When rocksalt tin(II) selenide (Fm-3m) is calculated with MACE-MPA-0 (machine-learned potential), the volume is 27.6 Å³/atom. In the lab, it shows a volume of 27.27 Å³/atom (diffraction). When Sc5PSe4 (I4/m) is calculated with PBEsol, the volume is 19.4 Å³/atom. We ran MACE-MPA-0 (machine-learned potential) on ZrTiTa3Si4 (P21) and found that its volume is 16.4 Å³/atom. We ran r2SCAN on Ga3PAs2 (C2) and found that its volume is 21.9 Å³/atom. When K2BeGeCl6 (R3) is calculated with MACE-MPA-0 (machine-learned potential) (remark: doubtful: it relaxed to a cell whose proportions differ from the given one's by over 8%), the volume is 33.9 Å³/atom. When K2PdSSe (Cm) is calculated with MACE-MPA-0+D3(BJ) (machine-learned potential), the volume is 24.8 Å³/atom. We ran PBEsol on MoInO4 (I41md) and found that its volume is 12.0 Å³/atom. We ran PBEsol on Hf5ZrC2P2 (Amm2) and found that its volume is 15.6 Å³/atom. We ran r2SCAN on Bi3Te4 (Cmmm) and found that its volume is 36.6 Å³/atom. When Mg2TeS (Cm) is calculated with PET-OMAD-S (machine-learned potential), the volume is 27.4 Å³/atom. We ran LDA on Fe5CoRh2 (I4/mmm) and found that its volume is 11.7 Å³/atom. When Rh6CoNiAl8 (I4/mmm) is calculated with MACE-MPA-0 (machine-learned potential), the volume is 13.1 Å³/atom.